First-principles data

According to SevenNet-l3i5 (machine-learned potential), WSiC₂ (No. 186) has a formation energy per atom of 0.22 eV per atom.

According to r²SCAN+D3(BJ)-ATM, Be₂ZnCdTe₄ (No. 6) has a formation energy per atom of -0.46 eV per atom.

At the hybrid DFT (HSE06) level, BaAu₂HfSe₃S (No. 1) (remark: doubtful: it includes the strain energy of another functional's geometry) shows a formation energy per atom of -1.14 eV per atom.

At the DFT-PBEsol level, NaZnAsO₄ (sodium zinc arsenate) (No. 82) shows a formation energy per atom of -1.51 eV per atom.

According to DFT-PBEsol, Ta2GaGe (R3m) has a formation energy per atom of -0.10 eV per atom.

According to hybrid DFT (HSE06), La₂IrAg (No. 160) has a formation energy per atom of -0.55 eV per atom.

According to DFT (r2SCAN), La₂Au₄Zn₃Cd (No. 21) has a formation energy per atom of -0.61 eV per atom.

At the DFT (r2SCAN) level, TiNi₅Sb (No. 123) shows a formation energy per atom of -0.24 eV per atom.

According to DFT (r2SCAN), HfNbSnS₆ (No. 146) (remark: doubtful: it includes the strain energy of another functional's geometry) has a formation energy per atom of -1.10 eV per atom.

According to r²SCAN+D3(BJ)-ATM, Li₂TiCl₆ (No. 148) has a formation energy per atom of -1.99 eV per atom.

According to SevenNet-l3i5 (machine-learned potential), NbMo3CN3 (P3m1) has a formation energy per atom of -0.44 eV per atom.

According to PET-MAD-S 1.6 (machine-learned potential), Mg₂RhIn₃ (No. 166) has a formation energy per atom of -0.20 eV per atom.

According to hybrid DFT (HSE06), RbLiWO₄ (No. 82) has a formation energy per atom of -2.27 eV per atom.

According to SevenNet-l3i5 (machine-learned potential), Zn₂SnGeSb₄ (No. 82) has a formation energy per atom of -0.03 eV per atom.

According to DFT (r2SCAN), V4Mn5Os (Cmmm) (remark: doubtful) has a formation energy per atom of -0.19 eV per atom.

According to DFT-PBEsol, SiSeO (No. 24) has a formation energy per atom of -1.50 eV per atom.

At the r²SCAN+D3(BJ)-ATM level, Ba₃SrTa₂S₉ (No. 164) shows a formation energy per atom of -1.88 eV per atom.

At the r²SCAN-L level, TiNi₂Si (No. 194) shows a formation energy per atom of -0.64 eV per atom.

According to optB86b-vdW, Ga₄SSe₃Te₂ (No. 160) (remark: doubtful: it includes the strain energy of another functional's geometry) has a formation energy per atom of -0.36 eV per atom.

At the RPA@r²SCAN level, TaGa (Cmcm) shows a formation energy per atom of -0.26 eV per atom.

At the HSE06+D3(BJ) level, gamma-GaSe (R3m) (remark: doubtful: it includes the strain energy of another functional's geometry) shows a formation energy per atom of -0.67 eV per atom. Experimentally, GaSe (P-6m2) has a formation enthalpy of -159 kJ/mol (298 K).

At the DFT-PBEsol level, Y₂Rh₃Cu (No. 166) shows a formation energy per atom of -0.63 eV per atom.

According to DFT-PBEsol, ZrTa₂Ga₄ (No. 139) has a formation energy per atom of -0.41 eV per atom.

According to DFT (r2SCAN), NiAu₂Zn (No. 123) has a formation energy per atom of -0.12 eV per atom.

At the AM05+SOC level, La₂Zn₂GeSn (No. 187) (remark: doubtful: it includes the strain energy of another functional's geometry) shows a formation energy per atom of -0.65 eV per atom.

At the DFT (LDA) level, Ag₃Au₅ (No. 38) (remark: doubtful: it includes the strain energy of another functional's geometry) shows a formation energy per atom of -0.01 eV per atom.

According to DFT-PBEsol, RbGaCl₃ (No. 12) has a formation energy per atom of -1.53 eV per atom.

At the TM level, SrBe₂PAs (No. 107) shows a formation energy per atom of -0.67 eV per atom.

At the RPA@r²SCAN level, Sc₂RuNi (No. 225) shows a formation energy per atom of -0.57 eV per atom.

According to rSCAN, MgB₂SiO₆ (No. 148) (remark: doubtful: it includes the strain energy of another functional's geometry) has a formation energy per atom of -2.84 eV per atom.

According to PET-MAD-S 1.6 (machine-learned potential), AgAuSn (No. 166) has a formation energy per atom of 0.02 eV per atom.

According to vdW-DF-cx, PbSiC (Imm2) has a formation energy per atom of 0.97 eV per atom.